Simulation summary

compound & space group & functional & V/N [Å3/atom] & experiment \\
\hline
Sr$_2$SnSb$_2$ & Cmc2$_1$, orthorhombic & PET-OMat-S (machine-learned potential) & 35 & - \\
Zr$_2$CuGe$_4$ & Cmcm, orthorhombic & DFT (PBEsol) & 17 & - \\
ζ-V$_4$C$_3$ & - & DFT (r2SCAN) & 10 & - \\
Ge$_2$Sn$_2$STe$_3$ & P4mm, tetragonal & PET-OMat-S (machine-learned potential) & 29 & - \\
ZnGa$_2$SeTe$_3$ & P1, triclinic & hybrid DFT (HSE06) & 29 & - \\
ThAsS & P4/nmm, tetragonal & DFT (r2SCAN) & 23 & - \\
Rb2TeSe2 & Cmc21 & DFT (r2SCAN) & 36 & - \\
Lu$_2$Cu$_2$O$_5$ & C2/m, monoclinic & DFT (PBEsol) & 12 & Lu2Cu2O5 (Pna21): volume = 12.50 Å³/atom (diffraction) \\
Ca4Bi4O8IBr2Cl & P1 & DFT (PBEsol) & 20 & - \\
V$_3$C & Pmmn, orthorhombic & DFT (PBEsol) & 11 & - \\
RbPS3 & Immm & hybrid DFT (HSE06) & 30 & - \\
Na$_4$UO$_5$ & I4/m, tetragonal & r2SCAN+rVV10 & 13 & - \\